MnRh2In (R-3m); HSE06; magnetic moment 0.0 μ_B/atom
iron palladium phosphide (FePdP) (P4/nmm); PBEsol; magnetic moment 0.0 μ_B/atom
VTiS$_3$Se (P3m1); SCAN+rVV10; magnetic moment 0.2 μ_B/atom
MnPt2 (Immm), on the lattice of VPt2; PBEsol; magnetic moment 1.1 μ_B/atom
Co2PdPt5 (I4/mmm), +2.4% uniaxial strain along [001], other dimensions held; r²SCAN+rVV10; magnetic moment 0.8 μ_B/atom
nickel palladium oxide (Ni$_2$PdO$_4$) (Cmmm); GAM (remark: not the ground state); magnetic moment 0.6 μ_B/atom
LiFeCl6 (P-1), on the lattice of LiRuCl6; HSE06; magnetic moment 0.0 μ_B/atom
strontium manganese antimonide (SrMn$_2$Sb$_2$) (P$\bar{3}$m1), +2% biaxial strain in the (0001) plane, other dimensions held; PBEsol (remark: not the ground state); magnetic moment 1.5 μ_B/atom
intermetallic Zr$_2$FeAl$_3$ (R$\bar{3}$m); r²SCAN; magnetic moment 0.3 μ_B/atom
copper platinum fluoride (CuPtF$_6$) (R$\bar{3}$), +2% uniaxial strain along [0001]; HSE06; magnetic moment 0.1 μ_B/atom
VPt3 (Fmmm); PBEsol+SOC; magnetic moment 0.1 μ_B/atom [observed: VPt3 (Pm-3m): saturation moment per atom 0.025 μB (4.2 K, high-field magnetization to 150 kOe)]
calcium vanadium manganese phosphide (CaVMnP$_2$) (I$\bar{4}$m2); HSE06 (remark: doubtful); magnetic moment 0.4 μ_B/atom
cobalt tin silicide (CoSnSi) (F$\bar{4}$3m), on the lattice of CoAlSi; PBEsol; magnetic moment 0.0 μ_B/atom
intermetallic FeCoNi$_2$ (P4/mmm), +2% biaxial strain in the (001) plane, other dimensions held; HISS (remark: doubtful: it relaxed to a cell whose proportions differ from the given one's by over 8%); magnetic moment 1.7 μ_B/atom
CrPd2Ni3P3 (Amm2); r²SCAN; magnetic moment 0.2 μ_B/atom
RhAu (I41/amd); r²SCAN+SOC; magnetic moment 0.5 μ_B/atom